Computed values

- BiAl4AsSb2 in #160: PET-OMAD-S (machine-learned potential) elastic constant C44 24.66 GPa, Poisson's ratio (Hill) 0.275, polycrystalline longitudinal elastic wave velocity vl 4.307 km s⁻¹, polycrystalline shear wave velocity 2.398 km s⁻¹, elastic-constant Debye temperature TD 261.4 K
- CdMgSe2 in #123: rSCAN near-Fermi-level density of states (DOS, window half-width ≈ 0.2 eV) 0.071 states/eV per atom
- Ni3Sn in Pm-3m, on the lattice of Ni3Ga: r²SCAN mean NN distance 2.503 Å, average distance from the Sn site to its 12 nearest neighbors 2.503 Å
- LuFrSe2 in #166, under biaxial strain of +1.6% in the (10-10) plane: LDA+SOC calculated Eg (direct) 1.234 eV
- CaLaGaSi in Amm2: mBEEF (remark: doubtful: it includes the strain energy of another functional's geometry) formation enthalpy -0.63 eV per atom
- Cr3VSe3S3 in #1: LDA (remark: not the ground state) total magnetic moment per atom 1.09 Bohr magnetons per atom
- AuNa2H5 in #107: AFQMC E_coh per atom 2.305 eV per atom
- WBa2O4 in #139: AM05 calculated electronic band gap 0.00 eV
- SrNbNO2 in P4mm: PBEsol wavenumber of the lowest-lying optical phonon at the Brillouin zone centre (negative if imaginary) 129.1 cm⁻¹
- Pb3BiZr4La4 in #107: PET-MAD-S 1.6 (machine-learned potential) G_VRH 29.50 GPa, aggregate Young's modulus Y (VRH) 76.48 GPa, highest Gamma-point phonon wavenumber of the calculated cell 177.2 cm⁻¹, mixing energy relative to LaZrBi and LaZrPb in the P4/nmm structure -1.193 meV/atom, Poisson's ratio (Hill) 0.296, polycrystalline longitudinal elastic wave velocity vl 3.522 km s⁻¹
- Mg5Se3Te2 in #44: PBEsol wavenumber of the lowest-lying optical phonon at the Brillouin zone centre (negative if imaginary) 40.15 cm⁻¹, mean high-frequency relative permittivity 5.202, mean long-wavelength refractive index 2.281
- Fe3Ge in #221, under biaxial strain of +1.6% in the (001) plane: BLYP near-Fermi-level density of states (DOS, window half-width ≈ 0.2 eV) 0.868 states/eV per atom, average band velocity magnitude at EF 2.472 10⁵ m/s, spin polarization near EF -38.66 %, maximum spin magnetic moment on a single atom 2.288 Bohr magnetons, ΔE vs. the undeformed cell 2.465 meV/atom, direction-averaged in-plane stress σip (positive for tension) 1.741 GPa; vs lab value: unstrained Fe3Ge (Pm-3m): ordered moment 2.2 μB (for Fe, by magnetisation measurements)
- MoRu3Al2 in P4/mmm: SG4 near-Fermi-level density of states (DOS, window half-width ≈ 0.2 eV) 0.654 states/eV per atom, G_VRH 111.6 GPa, aggregate Young's modulus Y (VRH) 290.7 GPa, elastic constant C11 346.7 GPa, elastic constant C12 170.2 GPa, elastic constant C13 204.3 GPa
- As2Se3 in #166, under biaxial strain of +2.4% in the (0001) plane: HSE06+D3 calculated Eg (direct) 0.724 eV, ΔE vs. the undeformed cell 10.39 meV/atom, direction-averaged in-plane stress σip (positive for tension) 2.974 GPa; vs lab value: unstrained As2Se3 (phase not stated): smallest direct gap 2.2 eV (single crystal, optical absorption and photoconduction)
- Ga2CaO4 in #11: r²SCAN density 5.108 g/cm³, mean NN distance 2.013 Å, cell parameter a 5.739 Å, b 3.931 Å, lattice parameter c 7.161 Å, β angle of the conventional unit cell 101.5 deg
- Ge2Sn2S3Se in #160: PBEsol (remark: without LO-TO splitting) highest optical phonon frequency at Γ 244 cm⁻¹
- InNaRb2Cl4 in #10, fixed Rb2NaInBr4 cell: HSE06 calculated Eg (direct) 4.303 eV
- Pb2CaTeO6 in #12: PBEsol (remark: without LO-TO splitting) highest optical phonon frequency at Γ 704 cm⁻¹
- β-PbO2 in #136, under biaxial strain of +1.2% in the (100) plane: HSE06 calculated Eg (direct) 0.452 eV, ΔE vs. the undeformed cell 1.730 meV/atom, direction-averaged in-plane stress σip (positive for tension) 1.845 GPa
- Sn2Pb2HgTe5 in #44: r²SCAN formation enthalpy -0.30 eV per atom
- ZnMnNiSr in #160: PBEsol total magnetic moment per atom 0.84 Bohr magnetons per atom
- WNb in #65, at 10 GPa: vdW-DF-cx near-Fermi-level density of states (DOS, window half-width ≈ 0.2 eV) 0.555 states/eV per atom, average band velocity magnitude at EF 8.297 10⁵ m/s, isotropically averaged Drude plasma energy 8.484 eV, (ρλ)_avg over directions 6.467 10⁻¹⁶ Ω m²
- GaAlSe5 in #82: HSE06 calculated electronic band gap 2.39 eV
- RhNb2Si2 in #127: r2SCAN+D3(BJ)-ATM cell volume per atom 14.8 Å^3/atom